Computed values

We ran PBEsol+D3(BJ) on a (100)-oriented slab of silicon dioxide (roughly 8 angstroms thick) and found that its computed Eg^dir is 4.566 eV.
We ran PBE+U on rutile TiO2 in P42/mnm and found that its computed Eg^dir is 2.197 eV. Experiment gives it a smallest direct gap of 3.2 eV (rutile).
We ran LDA on an ultrathin sheet of GeBi2Se2Te2 in #160 (2 monolayers) (remark: doubtful: the gap is so narrow that the bands may be crossed or inverted) and found that its computed Eg^dir is 0.095 eV.
When rock-salt cesium chloride in #225 is calculated with HSE06@PBE, the computed Eg^dir is 6.372 eV. In experiments on CsCl (Pm-3m), the band gap is 8.3 eV.
We ran HSE06@PBE on an ultrathin sheet of rhombohedral molybdenum disulphide (5 monolayers) (remark: doubtful: the step to a band edge, which was taken from another method's bands, may not hold here) and found that its computed Eg^dir is 2.123 eV.
When the (010) surface of InGaAs2 in Cm (4.2 Å film) is calculated with PBE, the computed Eg^dir is 1.715 eV. Experiment gives bulk Ga0.5In0.5As (alloy, F-43m) a band gap of 0.81 eV.
We ran PBEsol on the (11-20) surface of rhombohedral Al4C3 in R-3m (8.3 Å film) and found that its computed Eg^dir is 1.177 eV.
We ran HSE06@PBE on the MgSrSe2(110) surface in #123 (thickness t = 8.9 Å) and found that its computed Eg^dir is 1.804 eV.
We ran HSE06@PBE on the CaBaF4(11-20) surface in #166 (thickness t = 8.4 Å) and found that its computed Eg^dir is 7.498 eV.
We ran PBE on the sodium carbide(110) surface in #142 (thickness t = 4.8 Å) and found that its computed Eg^dir is 3.724 eV.
We ran HSE03 on rock-salt lithium hydride and found that its computed Eg^dir is 3.779 eV.
When the zinc-blende boron phosphide(110) surface (thickness t = 16.0 Å) is calculated with PBE, the computed Eg^dir is 1.470 eV. In the lab, BP (F-43m) shows a smallest direct gap of 4.25 eV (film, photo- and electroreflectance).
When an ultrathin sheet of In3Se2S in #8 (1-layer slab) is calculated with HSE06@PBE, the computed Eg^dir is 2.484 eV.
We ran PBEsol on the In2BAs3(100) surface in #44 (thickness t = 9.8 Å) and found that its computed Eg^dir is 0.828 eV.
When MoWO4 in #8 is calculated with PBE, the computed Eg^dir is 1.418 eV.
We ran PW91 on the InScYN3(010) surface in #44 (thickness t = 7.1 Å) and found that its computed Eg^dir is 1.363 eV.
When GeSiO4 in #12 is calculated with r²SCAN, the computed Eg^dir is 5.362 eV.
When Bi4SSe5 in #6 is calculated with HSE06@PBE, the computed Eg^dir is 0.683 eV.
We ran PBE+D3(BJ) on the SnGe(0001) surface in #166 (7.1 Å slab, dangling bonds saturated with H) and found that its computed Eg^dir is 0.236 eV.
We ran r²SCAN on the (100) surface of Ga2AlAs2Sb in I-4m2 (8.4 Å film) and found that its computed Eg^dir is 1.056 eV.
We ran PBE0@PBE on niobium(V) oxide in #59 and found that its computed Eg^dir is 5.503 eV. As measured, Nb2O5 (orthorhombic, Pbam) has a band gap of 3.5 eV.
When the (110) surface of fluorite CdF2 in Fm-3m (21.0 Å film) is calculated with r2SCAN+D3(BJ), the computed Eg^dir is 3.821 eV. Measurements on bulk CdF2 (Fm-3m) find a smallest direct gap of 8.7 eV.
When the scandia(0001) surface in #164 (thickness t = 16.7 Å) is calculated with RPBE, the computed Eg^dir is 4.000 eV. Experiment gives bulk Sc2O3 (bixbyite, Ia-3) a band gap of 6.3 eV.
When the Al2GaP3(010) surface in #44 (thickness t = 5.8 Å) is calculated with r²SCAN, the computed Eg^dir is 0.950 eV.